| compound | space group | case | functional | remark | result | experimental value |
|---|---|---|---|---|---|---|
| GaAlIn4Se3S3 | #8 | at 1.5 GPa | PBE+D3(BJ) | - | cell volume per atom 22 Å³ per atom | - |
| PdIrGeSi | #6 | -2.4% (100) biaxial strain | LDA | - | cell volume per atom 14 Å³ per atom | - |
| NbTi3O8 | #10 | - | LDA | - | computed energy gap 0.0 eV | - |
| ordered Cd0.5Zn0.5O | #115 | [110], [001] shear strain component = +4.5% | PET-OMAD-S (machine-learned potential) | - | E(ε) − E(0) 3.314 meV per atom; shearing stress 1.667 GPa | - |
| C15 Ir2La | - | -1.2% axial strain in the [110] direction | PBEsol | - | cell volume per atom 19 Å³ per atom | unstrained Ir2La (Fd-3m): volume 18.92 Å³/atom (diffraction) |
| ordered Sn0.5Si0.5O2 | #109 | - | PBE | - | cell length a 6.465 Å; lattice parameter c 5.944 Å; volumetric mass density 5.635 g/cm^3; mean nearest-neighbour distance 1.824 Å; minimum first-shell distance around Sn 2.039 Å; maximum distance from Sn to its first-shell neighbors 2.068 Å | - |
| zinc monosulfide | #186 | +1.6% (11-20) biaxial strain | PBEsol | - | cell length a 3.822 Å; lattice parameter c 50.30 Å; volumetric mass density 4.126 g/cm^3; mean nearest-neighbour distance 2.330 Å; minimum first-shell distance around Zn 2.330 Å; maximum distance from Zn to its first-shell neighbors 2.346 Å | unstrained ZnS (16-layer polytype, P63mc): a = 3.82, c = 50.08 Å (diffraction); unstrained ZnS (phase not stated): density 4100 kg/m³ (Ag-activated scintillator) |
| ordered Ba0.5Sr0.5O | #166 | - | r2SCAN | - | conduction-band effective mass 0.52 m_0 | - |
| beta-H2NiO2 | - | at 1 GPa | rev-vdW-DF2 | - | net magnetic moment μ 0.4 μB/atom | - |
| SnWO5 | Pmn21 | - | r2SCAN | doubtful: it includes the strain energy of another functional's geometry | formation energy per atom -2.0 eV per atom | - |
| tungsten monocarbide | #63 | - | PBEsol | - | DOS near EF (about ±0.2 eV) 0.423 states/eV per atom; avg. Fermi velocity vF 7.132 10⁵ m/s | - |
| Ge3C | #115 | - | PET-OMat-S (machine-learned potential) | - | lowest zone-centre optic mode frequency (negative when imaginary) 111.1 cm^-1 | - |